PBEsol predicts that GeSi2C2Sn (space group P3m1) (+1.8% shear strain between [1-100] and [11-20]) (remark: doubtful) has a Drude plasma energy (mean over directions) of 3.357 eV. LDA predicts that hexagonal RuRh3 (space group P-6m2) has a density of states within about 0.2 eV of the Fermi level of 1.350 states/eV per atom and a mean Fermi velocity of 4.046 10⁵ m/s. r²SCAN gives ZrAgCuSn (space group F-43m) a volume of 18.2 Å³/atom. HSE06 gives Ga2AlBP4 (space group P3m1) (+1.5% biaxial strain in the (10-10) plane) (remark: without LO-TO splitting) a highest zone-center phonon frequency of 692 cm-1. MACE-MPA-0+D3(BJ) (machine-learned potential) gives trigonal diphosphorus triselenide (space group P-3m1) a shear modulus (Hill average) of 19.17 GPa, a Young's modulus (Hill average) of 50.46 GPa, an elastic constant C11 of 77.17 GPa, an elastic constant C12 of 33.99 GPa, an elastic constant C13 of 30.51 GPa and an elastic constant C33 of 68.68 GPa. PBEsol gives tetragonal LaSiAl3 (space group I4mm) (using the LaGaAl3 cell parameters) a density of states within about 0.2 eV of the Fermi level of 0.436 states/eV per atom, a Drude plasma energy (mean over directions) of 4.620 eV, a Drude plasma energy (in the basal plane) of 4.322 eV, a Drude plasma energy (along c) of 5.166 eV, a resistivity times mean free path, ρλ (mean over directions) of 14.61 10⁻¹⁶ Ω m² and a resistivity times mean free path, ρλ (in the basal plane) of 16.68 10⁻¹⁶ Ω m². MACE-MPA-0 (machine-learned potential) predicts that Ba2PdO4 (space group Cmmm) (remark: without LO-TO splitting) has a highest zone-center phonon frequency of 442 cm-1. mBJ predicts that Cs2YbCl4 (space group I4/mmm) (remark: 4f levels left out) has a calculated band gap of 7.57 eV. revTPSS predicts that monoclinic Ba6S5 (space group C2/m) (remark: doubtful: it includes the strain energy of another functional's geometry) has a formation energy of -1.98 eV/atom. PBEsol predicts that tetragonal CdAg6Al (space group P4/mmm) has a phonon-limited resistivity at 300 K of 5.4 μΩ cm. r²SCAN predicts that Ir2AlGa (space group Fm-3m) has a density of 14.67 g/cm³, a mean distance to the nearest neighbour of 2.606 Å, a lattice constant a of 6.017 Å and a mean distance from the Al site to its 8 nearest neighbours of 2.606 Å. r²SCAN+D3(BJ) gives orthorhombic SbNO (space group I212121) a volume of 19.3 Å³/atom. HSE06 gives triclinic vanadium pentoxide (space group P-1) (P = 6 GPa) a volume of 11.7 Å³/atom. In the lab, V2O5 (Pmmn) at ambient pressure shows a volume of 12.91 Å³/atom (diffraction). r²SCAN predicts that orthorhombic copper diselenide (space group Pnnm) has a calculated band gap of 0.00 eV. As measured, CuSe2 (Pa-3) has a band gap of 0 eV (a metal, no gap). DD-r²SCANH predicts that CdGaSbSe (space group R3m) has a calculated smallest direct gap of 0.991 eV. r²SCAN gives tetragonal CaPtSn (space group P4/nmm) a volume of 24.5 Å³/atom.